DFT results

Crystal & Space group & Case & measured & Functional & Remark & Result \\
\hline
InGa$_{3}$N$_{4}$ & No. 156 & - & InGa3N4 (alloy, P63mc): band gap 2.55 eV (film, 105 nm, 295 K, optical transmission) & HSE03 & - & computed largest eigenvalue gap in the neighborhood of the Fermi level 1.494 eV; computed HOMO-LUMO gap 1.494 eV \\
WMoO$_{6}$ & No. 103 & neutral W-on-Mo antisite, 32-atom cell & - & HSE06@PBE & doubtful: the cell's symmetry or starting geometry may have kept it from a lower structure & computed largest eigenvalue gap in the neighborhood of the Fermi level 2.419 eV; computed HOMO-LUMO gap 2.419 eV \\
Li$_{3}$SbTe$_{4}$ & No. 215 & As incorporated on the Te sublattice, 1 in 16 & - & HSE06 & doubtful & computed largest eigenvalue gap in the neighborhood of the Fermi level 0.985 eV \\
Bi$_{2}$Sb$_{2}$SeTe$_{5}$ & - & As incorporated on the Te sublattice (next to 1 Bi and 2 Sb) in a sheet, 10% As & - & SCAN & - & computed largest eigenvalue gap in the neighborhood of the Fermi level 0.756 eV; computed HOMO-LUMO gap 0.000 eV \\
Na$_{3}$LiI$_{4}$ & No. 215 & - & - & HSE06 & - & computed largest eigenvalue gap in the neighborhood of the Fermi level 4.839 eV; computed HOMO-LUMO gap 4.839 eV \\
Ga$_{3}$AlO$_{6}$ & No. 8 & neutral Al monovacancy, 40-atom cell & Al0.5Ga1.5O3 (alloy, monoclinic beta, C2/m): band gap 5.15 eV (film, XPS energy loss onset) & r²SCAN & - & computed largest eigenvalue gap in the neighborhood of the Fermi level 2.748 eV; computed HOMO-LUMO gap 0.299 eV \\
Ga$_{2}$CS & No. 156 & Zn incorporated on the Ga sublattice (3-fold site), under +2% of biaxial strain in the (0001) plane (on the ordered crystal's own axes), 1 in 18 & - & GGA-PBE & - & computed largest eigenvalue gap in the neighborhood of the Fermi level 0.801 eV; computed HOMO-LUMO gap 0.000 eV \\
SnSi$_{7}$C$_{8}$ & No. 6 & - & - & HSE06@PBE & - & computed largest eigenvalue gap in the neighborhood of the Fermi level 2.479 eV; computed HOMO-LUMO gap 2.479 eV \\
TeSe & C2 & neutral Te vacancy (site 2 of 2), 36-atom cell & undoped Se0.5Te0.5 (alloy, P3121): optical gap 0.75 eV (approximate, nominal composition, optical absorption) & HSEsol & - & computed largest eigenvalue gap in the neighborhood of the Fermi level 0.985 eV; computed HOMO-LUMO gap 0.985 eV \\
antifluorite sodium oxide & - & Li incorporated on the Na sublattice, 1 in 32 & - & r2SCAN+D3(BJ) & - & computed largest eigenvalue gap in the neighborhood of the Fermi level 2.775 eV; computed HOMO-LUMO gap 2.775 eV \\
2H-molybdenum diselenide & - & - & band gap 1.1 eV (n-type) & GGA-PBEsol & - & computed largest eigenvalue gap in the neighborhood of the Fermi level 0.684 eV; computed HOMO-LUMO gap 0.684 eV \\
CsKAg4Cl4IBr & Pm & neutral O interstitial, 24-atom cell & - & HSE03 & - & computed largest eigenvalue gap in the neighborhood of the Fermi level 2.611 eV; computed HOMO-LUMO gap 2.611 eV \\
rhombohedral boron carbide & - & - & band gap 2.1 eV (rhombohedral, 298 K, listed as direct) & MS2 & - & computed largest eigenvalue gap in the neighborhood of the Fermi level 1.973 eV; computed HOMO-LUMO gap 1.973 eV \\
In$_{4}$GaAlN$_{6}$ & No. 156 & - & - & PBE+D3(BJ) & - & computed largest eigenvalue gap in the neighborhood of the Fermi level 0.215 eV; computed HOMO-LUMO gap 0.215 eV \\
ZnSiN$_{2}$ (zinc silicon nitride) & No. 156 & neutral Si monovacancy, 36-atom cell & - & LDA & doubtful: the moment doesn't fit the electron count, so bands are partly filled on this k-mesh & computed largest eigenvalue gap in the neighborhood of the Fermi level 2.000 eV; computed HOMO-LUMO gap 0.000 eV \\
rock salt cesium chloride & - & - & CsCl (Pm-3m): band gap 8.3 eV & HSE06 & - & computed largest eigenvalue gap in the neighborhood of the Fermi level 6.096 eV; computed HOMO-LUMO gap 6.096 eV \\
GaAl$_{2}$PAs$_{2}$ & No. 156 & neutral Al-on-P antisite, 24-atom cell & - & r2SCAN+D3(BJ) & - & computed largest eigenvalue gap in the neighborhood of the Fermi level 0.498 eV; computed HOMO-LUMO gap 0.000 eV \\
GaBP$_{2}$ & No. 160 & - & - & LDA & doubtful & computed largest eigenvalue gap in the neighborhood of the Fermi level 0.407 eV; computed HOMO-LUMO gap 0.407 eV \\
Al$_{3}$As$_{2}$P & No. 156 & Fe incorporated on the Al sublattice (next to 3 As and 1 P), 1 in 12 & - & HSE06 & - & computed largest eigenvalue gap in the neighborhood of the Fermi level 1.051 eV; computed HOMO-LUMO gap 1.051 eV; net spin magnetization integrated over the cell 5 Bohr magnetons; largest single-site spin moment (m$_{max}$) 3.756 Bohr magnetons \\
zinc blende aluminum nitride & - & neutral interstitial H, 32-atom cell & undoped AlN (zinc blende, F-43m): band gap 5.34 eV (indirect) & HSE06 & - & computed largest eigenvalue gap in the neighborhood of the Fermi level 4.291 eV; computed HOMO-LUMO gap 0.000 eV \\
AlGa$_{2}$As$_{3}$ & No. 119 & neutral Ga-on-Al antisite, 54-atom cell & - & r²SCAN & - & computed largest eigenvalue gap in the neighborhood of the Fermi level 1.014 eV; computed HOMO-LUMO gap 1.014 eV \\
wurtzite CdS & P63mc & Mn substituting for Cd, 1 in 18 & undoped CdS (P63mc): band gap 2.41 eV & HSE06 & - & computed largest eigenvalue gap in the neighborhood of the Fermi level 2.154 eV; computed HOMO-LUMO gap 2.154 eV; net spin magnetization integrated over the cell 5 Bohr magnetons; largest single-site spin moment (m$_{max}$) 4.447 Bohr magnetons \\
BiSbSTe$_{2}$ & No. 160 & As incorporated on the Te sublattice (next to 3 Bi and 3 S), under +1% of biaxial strain in the (0001) plane, 1 in 14 & - & r2SCAN+D4 & doubtful: the cells may differ in a second way, such as a distortion that only some of them made, so their differences needn't come from the stated change & computed largest eigenvalue gap in the neighborhood of the Fermi level 0.931 eV \\
GeSi$_{2}$N$_{4}$ & No. 6 & - & - & HSE06@PBE & - & computed largest eigenvalue gap in the neighborhood of the Fermi level 5.278 eV; computed HOMO-LUMO gap 5.278 eV \\